## zinc-blende AlP
GGA-PBE results
conduction-band effective mass: 0.33 m_e

## HfAg<sub>2</sub>In (Fm-3m, cubic)
GGA-PBEsol results
remark: without LO-TO splitting
highest-frequency Γ mode without LO–TO splitting: 140 1/cm

## rock-salt BaO (Fm-3m), at 3 GPa
HSE06@PBE results
calculated bandgap: 3.19 eV
measured: BaO (Fm-3m) at ambient pressure: band gap = 4.2 eV (single crystal)

## ordered Ti<sub>0.5</sub>Zr<sub>0.5</sub>N (P-6m2, hexagonal), in the unit cell of HfZrN<sub>2</sub>
WC results
remark: doubtful
Fermi velocity averaged over the Fermi surface: 3.824 10⁵ m/s

## ε-ZrH2 (I4/mmm), at 10 GPa
GGA-PBEsol results
electronic DOS in a window of about ±0.2 eV centered on the Fermi energy: 0.165 states/eV per atom
Fermi velocity averaged over the Fermi surface: 5.042 10⁵ m/s
single-crystal elastic constant C11: 306.0 GPa
single-crystal elastic constant C12: 125.9 GPa
single-crystal elastic constant C13: 146.9 GPa
single-crystal elastic constant C33: 190.2 GPa

## Rb<sub>4</sub>Cl<sub>3</sub>F (Pm-3m, cubic)
r2SCAN meta-GGA results
remark: doubtful: it includes the strain energy of another functional's geometry
enthalpy of mixing ΔH<sub>mix</sub> from the Fm-3m end members RbCl and RbF: 67.66 meV/atom

## hcp Lu
GGA-PBEsol results
incompressibility: 50 GPa
measured: bulk modulus = 47.6 GPa (hcp)

## Hf<sub>2</sub>CP (R-3m, rhombohedral)
GGA-PBE results
electronic DOS in a window of about ±0.2 eV centered on the Fermi energy: 0.289 states/eV per atom
Fermi velocity averaged over the Fermi surface: 7.094 10⁵ m/s

## Hf<sub>2</sub>TaC<sub>3</sub> (P-3m1, trigonal)
r2SCAN meta-GGA results
ΔE<sub>f</sub>: -1.04 eV per atom

## MgZn2Se3 (I-4m2)
GGA-PBEsol results
incompressibility: 59 GPa

## ordered TaGe<sub>0.5</sub>Si<sub>1.5</sub> (P4mm, tetragonal)
GGA-PBEsol results
electronic DOS in a window of about ±0.2 eV centered on the Fermi energy: 0.271 states/eV per atom
G<sub>VRH</sub>: 140.6 GPa
modulus of elasticity (Hill average): 336.4 GPa
single-crystal elastic constant C11: 276.5 GPa
single-crystal elastic constant C12: 154.1 GPa
single-crystal elastic constant C13: 99.29 GPa

## ordered Zr<sub>0.5</sub>Hf<sub>0.5</sub>C (P4/mmm, tetragonal)
GGA-PBEsol results
electron-phonon resistivity at 300 K: 15.7 μΩ cm

## RuNi (R-3m, rhombohedral)
r2SCAN meta-GGA results
electronic DOS in a window of about ±0.2 eV centered on the Fermi energy: 1.179 states/eV per atom
Fermi velocity averaged over the Fermi surface: 4.071 10⁵ m/s
directionally averaged bare plasma frequency: 7.659 eV
intraband plasma energy for polarisation parallel to the basal plane: 8.013 eV
ω<sub>p</sub> ∥ c: 6.895 eV
orientation-averaged ρλ product: 4.764 10⁻¹⁶ Ω m²

## chalcopyrite AgAlS<sub>2</sub>
PET-OMAD-S (machine-learned potential) results
incompressibility: 71 GPa

## BaCd3O4 (Pm-3m)
PBE+D3 results
calculated bandgap: 0.00 eV

## LiCu2Al (Fm-3m)
GGA-PBEsol results
single-crystal elastic constant C44: 89.62 GPa
Voigt-Reuss-Hill Poisson ratio ν<sub>VRH</sub>: 0.296

## ScB3N4 (P-43m)
GGA-PBEsol results
ΔE<sub>f</sub>: -0.79 eV per atom

## Cu (Fm-3m, cubic), under 3 GPa
PET-OMAD-S (machine-learned potential) results
polycrystalline longitudinal elastic wave velocity v<sub>l</sub>: 5.026 km/s
polycrystalline transverse sound velocity: 2.424 km/s
Debye temperature (elastic): 363.5 K
measured: Cu (Fm-3m) at ambient pressure: longitudinal speed of sound = 4.6 km/s (plate (bulk) velocity), transverse speed of sound = 2.27 km/s (approximate), Debye temperature = 340 K (approximate)

## TiSiC<sub>2</sub> (P3m1, trigonal)
r2SCAN meta-GGA results
mean atomic volume: 11.7 Å³/atom

## YAlN<sub>2</sub> (P3m1, trigonal), under biaxial strain of +3% in the (0001) plane, other dimensions fixed
HSE06@PBE results
calculated smallest direct gap: 3.040 eV

## ordered Sc<sub>0.5</sub>Al<sub>0.5</sub>N (P4/mmm, tetragonal), uniaxial strain ∥ [110]: -0.5%
PBEsol on HSE06 bands + spin-orbit coupling results
orientation-averaged mobility of holes at 300 K: 288.8 cm²/Vs
μ<sub>h</sub> along the stress axis at 300 K: 415.4 cm²/Vs
average hole mobility perpendicular to the stress at 300 K: 225.4 cm²/Vs

## W<sub>2</sub>RhAl<sub>5</sub> (P4/mmm, tetragonal)
GGA-PBEsol results
unit cell dimension a: 3.804 Å
c lattice constant: 8.152 Å
density ρ: 8.524 g/cc
mean nearest-neighbour distance: 2.690 Å

## rhombohedral YOF (R-3m), at 2.5 GPa
GGA-PBEsol results
mean atomic volume: 12.5 Å³/atom
measured: YOF (R-3m) at ambient pressure: volume = 13.10 Å³/atom (diffraction)

## CdZnSSe (R3m, rhombohedral)
PBEsol0 results
calculated smallest direct gap: 2.788 eV
measured: Cd0.5Zn0.5S0.5Se0.5 (wurtzite, P63mc): band gap = 2.43 eV (film, 300 K, optical transmission)